| Compound | Symmetry | System | experimental value | Method | Remark | Result |
|---|---|---|---|---|---|---|
| tetragonal Mg3NbAu4 | P4/mmm, No. 123 | - | - | MACE-MPA-0 (machine-learned potential) | - | average volume per atom 17.8 Å^3/atom |
| tetragonal Ca3Ga2O6 | I4/mmm, No. 139 | under uniaxial strain of +2% in the [100] direction, other dimensions fixed | - | r2SCAN meta-GGA | - | median optical transition energy E_med 8.904 eV; E_strain 2.656 meV atom⁻¹; uniaxial stress (tension positive) 3.817 GPa |
| tetragonal CaInAlSe4 | I-4, No. 82 | - | - | B3PW91 | - | theoretical energy gap 3.63 eV |
| BaFeIrO6 | P312 | at 1.5 GPa | - | r2SCAN meta-GGA | doubtful | average volume per atom 14.0 Å^3/atom |
| hexagonal LiSr2AgP2 | P-6m2, No. 187 | - | - | LC-ωPBE | - | average volume per atom 22.3 Å^3/atom |
| orthorhombic C4H10N2O2 | Pnma, No. 62 | -0.8% biaxial strain parallel to (100) | - | rVV10 | - | electron band mass 2.06 m_e |
| AsPTe3 | C2/m | - | - | PET-OMAD-S+D3(BJ) (machine-learned potential) | - | Hill shear modulus 24.12 GPa; Hill Young's modulus E_H 63.73 GPa; Voigt-Reuss-Hill Poisson ratio ν_VRH 0.321 |
| tetragonal ordered Mg0.5Cd0.25Zn0.25Te | I-42m, No. 121 | +2% biaxial strain parallel to (001) | - | HSE06 hybrid DFT | - | theoretical minimum vertical band gap 2.309 eV; E_strain 3.267 meV atom⁻¹; average in-plane stress (tensile positive) 0.840 GPa |
| Zn3Cd3S5Se | P1 | - | - | DFT (PBEsol) | - | electron band mass 0.13 m_e |
| cubic KSnTa2O6 | Fm-3m, No. 225 | - | - | MS2 | - | average volume per atom 12.9 Å^3/atom |
| trigonal PbCd2SeTe2 | P3m1, No. 156 | - | - | DFT (PBEsol) | - | average volume per atom 35.4 Å^3/atom |
| In3Al3P4As2 | P3m1 | - | - | HSE06 hybrid DFT | - | electron band mass 0.34 m_e |
| orthorhombic SrIrNi | Imma, No. 74 | -1.6% [100] uniaxial strain | - | r2SCAN meta-GGA | - | longest Ni bond length in the first coordination shell 2.701 angstrom; strain averaged over the two transverse directions 0.638 % |
| orthorhombic Fe3Ir2PdNi6 | Pmm2, No. 25 | -2.4% biaxial strain parallel to (001) | - | r2SCAN meta-GGA | - | electronic DOS in a window of about ±0.4 eV centered on the Fermi energy 0.695 states/eV per atom; electron spin polarization in an energy window around E_F -28.37 %; maximum site-projected spin moment 3.189 μ_B |
| trigonal Sn2CdBr6 | P-31m, No. 162 | - | - | mBEEF | - | electron band mass 0.55 m_e |
| rhombohedral InGaZnO4 | R3m, No. 160 | +1% biaxial strain parallel to (10-10) | unstrained InGaZnO4 (R-3m): band gap 3.27 eV (powder, optical gap) | TASK | - | theoretical energy gap 2.62 eV |
| orthorhombic Pd6CoAl2 | Fmmm, No. 69 | +1% biaxial strain parallel to (001) | - | DFT (PBEsol) | - | electronic DOS in a window of about ±0.2 eV centered on the Fermi energy 0.818 states/eV per atom; electron spin polarization in an energy window around E_F -59.29 %; maximum site-projected spin moment 1.746 μ_B; E_strain 1.604 meV atom⁻¹; average in-plane stress (tensile positive) 1.828 GPa |
| tetragonal ZnMnGe | P4/nmm, No. 129 | at the lattice parameters of MgMnGe | - | DFT (PBEsol) | - | magnetization M 0.72 μ_B/atom |
| C7H6FN3O4S2 | P1 | +1.2% biaxial strain in the (001) plane | - | HSE06+D3 | doubtful | electron band mass 6.52 m_e |
| orthorhombic TaRuCoAl | Pmmm, No. 47 | - | - | AM05 | - | formation enthalpy -0.45 eV atom⁻¹ |
| monoclinic IrGa2 | C2/m, No. 12 | - | - | r2SCAN meta-GGA | - | average distance from the Ga site to its first coordination shell 2.684 angstrom |
| orthorhombic Cd3CaO4 | Cmmm, No. 65 | - | - | DFT (PBEsol) | - | Hill shear modulus 53.72 GPa; Hill Young's modulus E_H 142.5 GPa; Voigt-Reuss-Hill Poisson ratio ν_VRH 0.326; longitudinal wave speed c_L in a polycrystal 5.464 km s⁻¹; polycrystalline transverse sound velocity 2.776 km s⁻¹ |
| orthorhombic CsPbBr3 | Pnma | -1% biaxial strain in the (010) plane | - | DFT (PBEsol) | - | electron band mass 0.66 m_e |
| Hf5Mn4Cu | P4/mmm | +1.2% uniaxial strain along [110] | - | DFT (PBEsol) | - | theoretical energy gap 0.00 eV |
| Co3Pt7 | C2/m | - | - | AM05 | - | theoretical energy gap 0.00 eV |
| tetragonal Nb2Co2GaSb | I-42d, No. 122 | - | - | DFT-LDA | doubtful: it includes the strain energy of another functional's geometry | formation enthalpy -0.49 eV atom⁻¹ |
| tetragonal TaFe6Cd | P4/mmm, No. 123 | at the lattice parameters of TaFe6Ga | - | DFT (PBEsol) | - | electronic DOS in a window of about ±0.2 eV centered on the Fermi energy 0.834 states/eV per atom; electron spin polarization in an energy window around E_F -29.19 %; maximum site-projected spin moment 2.206 μ_B; E_MCA (positive: easy axis, negative: easy plane) 0.078 meV atom⁻¹; K_u 1.048 MJ/m³; m_L (most magnetic element) 0.068 μ_B |
| tetragonal Au5Cu3 | P4/mmm, No. 123 | - | - | MACE-MPA-0 (machine-learned potential) | without LO-TO splitting | top zone-centre optical mode 183 cm-1 |
| K3Mg2F7 | I4/mmm | -3% biaxial strain in the (001) plane, other dimensions held | - | DFT (PBEsol) | - | electron band mass 0.56 m_e |
| NaCoRhF6 | P312 | - | - | r2SCAN meta-GGA | - | formation enthalpy -2.26 eV atom⁻¹ |
| cubic Pb2MnReO6 | Fm-3m, No. 225 | - | - | DFT (PBEsol) | doubtful | average volume per atom 12.2 Å^3/atom |
| tetragonal Mg3BN3 | P4/mmm, No. 123 | - | - | DFT (PBEsol) | - | Hill shear modulus 51.75 GPa; Hill Young's modulus E_H 135.9 GPa; second-order elastic constant C11 281.7 GPa; second-order elastic constant C12 23.37 GPa; second-order elastic constant C13 51.78 GPa |